We ran PET-OMat-S (machine-learned potential) on ordered In₀.₄Al₀.₆As [R3m] and found that its isotropic shear modulus μ (Hill approximation) is 32.22 GPa, its Young's modulus (Voigt–Reuss–Hill average) is 81.55 GPa, its Poisson's ratio from the Hill-averaged bulk and shear moduli is 0.266, its empirical-model Hv is 4.865 GPa, its longitudinal wave speed c_L in a polycrystal is 4.788 km/s and its isotropic aggregate V_S is 2.705 km/s.

We ran LAK on Bi₂SbS₃ [P-3m1] (external pressure of 1 GPa) (remark: doubtful) and found that its DOS(E_F) is 0.480 states/eV per atom.

We ran GGA-PBE on hcp Fe [P6₃/mmc] (remark: doubtful) and found that its lattice parameter a is 2.458 Å, its cell parameter along the c axis is 3.886 Å, its mass density is 9.123 g/cm³, its average nearest-neighbor distance is 2.406 Å, its minimum first-shell coordination distance d_min of Fe is 2.406 Å and its largest Fe–ligand distance in the first coordination shell is 2.458 Å. When Fe (α, Im-3m) is measured, the density is 7.87 g/cm³.

When InMnCl₃ [R3m] is calculated with GGA-PBE (remark: not the ground state), the maximum local spin moment is 4.250 μ_B.

When NiSnNb₂O₈ [C2/m] (-1% equibiaxial strain in (001)) is calculated with PBE+U, the net magnetization is 0.2 μ_B/atom.

We ran optB88-vdW on TaNbO5 [P21/m] and found that its calculated band gap is 2.0 eV.

We ran MACE-MPA-0 (machine-learned potential) on Cs₂Cd₃N₂Se [P6/mmm] and found that its min. optical phonon freq. at Γ (imag. as negative) is -193.1 1/cm.

We ran r²SCAN on RuNbO₄ [Cmmm] and found that its DOS within ~0.2 eV of E_F is 0.376 states/eV per atom, its spin polarisation in the vicinity of the Fermi level is -68.85 % and its maximum local spin moment is 1.015 μ_B.

When ZrSiO4 [Cmmm] is calculated with GW (G₀W₀@PBE), the calculated minimum direct energy gap is 3.103 eV.

When Cd4HgTe5 [R3m] (+1.6% biaxial strain in the (0001) plane, other dimensions held) is calculated with GGA-PBEsol (remark: doubtful: the gap is so narrow that the bands may be crossed or inverted), the calculated band gap is 0.1 eV. As measured, unstrained Cd4HgTe5 (alloy, F-43m) has a band gap of 1.05 eV (300 K, optical transmission).

We ran GGA-PBEsol on ordered W₀.₅Mo₀.₅O₃ [Imma] (applied [010]–[001] shear of +3.6%) and found that its E_strain is 2.970 meV/atom and its σ_shear is 1.942 GPa.

We ran PBE0@PBE on Ga₂AlP₃ [P3m1] (in the Ga₂AlAs₃ lattice) and found that its calculated band gap is 2.3 eV.

When GaY₅N₆ [Amm2] is calculated with r²SCAN, the volume is 16 A^3/atom.

We ran MACE-MPA-0+D3(BJ) (machine-learned potential) on tetragonal BiOBr ([100] axis strained uniaxially by +1.5%) (remark: without LO-TO splitting) and found that its highest optical phonon frequency at Γ is 468 1/cm.

When SnSi₆Ge₇ [C2] (+1% biaxial strain in (100), no Poisson relaxation) is calculated with GGA-PBEsol, the average nearest-neighbor distance is 2.428 Å, the minimum first-shell coordination distance d_min of Si is 2.407 Å and the largest Si–ligand distance in the first coordination shell is 2.438 Å.

We ran WC on ZrNb₃O₈ [Pmmm] and found that its DOS within ~0.4 eV of E_F is 0.492 states/eV per atom.